Simulation summary

c-BN, +1.2% strain applied along the [111] axis by GGA-PBEsol → calculated VBM–CBM gap 4.3 eV; vs observed: unstrained BN (cubic, F-43m): band gap 6.4 eV
NO$_{2}$ in No. 2, at 8 GPa by sX-LDA → calculated E$_{g}$ (direct) 3.662 eV
KRbMg$_{3}$GeP$_{4}$ in No. 3, -2.4% strain applied along the [001] axis by RS-DDH → calculated E$_{g}$ (direct) 2.279 eV
CuZnHgBO$_{4}$ in No. 82 by MS1 (remark: doubtful: it includes the strain energy of another functional's geometry) → formation energy per atom -1.2 eV per atom
LuAu5 in F-43m by GGA-PBEsol → density of states within about 0.2 eV of the Fermi energy 0.491 states/eV per atom, modulus of rigidity (Hill average) 38.02 GPa, VRH Young's modulus 105.1 GPa, elastic stiffness constant C$_{11}$ 189.3 GPa, elastic stiffness constant C$_{12}$ 128.3 GPa, elastic stiffness constant C$_{44}$ 44.01 GPa
ordered Ge$_{0.625}$Si$_{0.375}$ in No. 6, (001)-plane biaxial strain: +3.6% by r²SCAN → volume 23 Å3/atom
Ba$_{2}$Ca$_{2}$As$_{2}$O in No. 139 by SOGGA → calculated VBM–CBM gap 0.3 eV
LiLuOS in No. 129 by mTASK → electron band mass 0.41 m0
CuAgPb$_{2}$N$_{2}$O$_{2}$ in No. 6 by r²SCAN → mean bond length between the Pb site and its 4 nearest neighbours 2.156 angstrom
MgPd$_{5}$ in No. 65 by HSE → formation energy per atom -0.4 eV per atom
Ti$_{2}$NiAl$_{3}$ in No. 166 by r2SCAN+rVV10 → formation energy per atom -0.5 eV per atom
CoP in No. 109 by GGA-PBEsol (remark: without LO-TO splitting) → highest Γ-point phonon frequency 384 1/cm
Tl$_{3}$H$_{2}$Cl in No. 71, at 1.5 GPa by CHGNet 0.3.0 (machine-learned potential) → min. optical phonon freq. at Γ (imag. as negative) -34.10 1/cm
CaPdNiP2 in F222 by BEEF-vdW → volume 16 Å3/atom
ordered Mg$_{0.75}$Hg$_{0.25}$S in No. 215, (110)-plane biaxial strain: +1% by GGA-PBEsol → calculated VBM–CBM gap 1.8 eV
PtPd$_{3}$ in No. 166 by RPA@PBEsol (remark: doubtful: it includes the strain energy of another functional's geometry) → formation energy per atom 0.0 eV per atom
IrNi5 in Cmmm, -2.25% biaxial strain in the (010) plane by HSE (remark: doubtful: the cell isn't fully relaxed) → volume 12 Å3/atom
CdAs$_{2}$ in No. 98, at 3 GPa by GGA-PBEsol (remark: without LO-TO splitting) → highest Γ-point phonon frequency 263 1/cm
LuCo$_{2}$Ge$_{2}$ in No. 139 by HSEsol → density of states within about 0.2 eV of the Fermi energy 0.224 states/eV per atom
TiPt in No. 63 by EAM (force field) → volume 17 Å3/atom; vs observed: TiPt (Pm-3m): volume 16.26 Å³/atom (diffraction)
SrIr2O6 in P-31m by BLYP → density of states within about 0.2 eV of the Fermi energy 0.872 states/eV per atom, DOS spin polarization near E$_{F}$ 2.29 %, maximum spin magnetic moment on a single atom 0.172 μ_B
Sr4SnTe5 in I4/mmm, -0.75% uniaxial strain along [001] by r²SCAN (remark: without LO-TO splitting) → highest Γ-point phonon frequency 146 1/cm
W3Cu2 in I4/mmm by HSE → K$_{0}$ 240 GPa
La2PtAl3 in R-3m by GGA-PBEsol → volume 21 Å3/atom